AlSc$_2$N$_3$ (space group Immm); PBEsol; calculated band gap E$_g$: 0.38 eV
6H-lead diiodide (space group P3m1), nanosheet, layer count 2; GLLB-SC; calculated band gap E$_g$: 4.05 eV [lab value: PbI2 (R-3m): band gap 2.98 eV (film, 1 layer, scanning tunnelling spectroscopy)]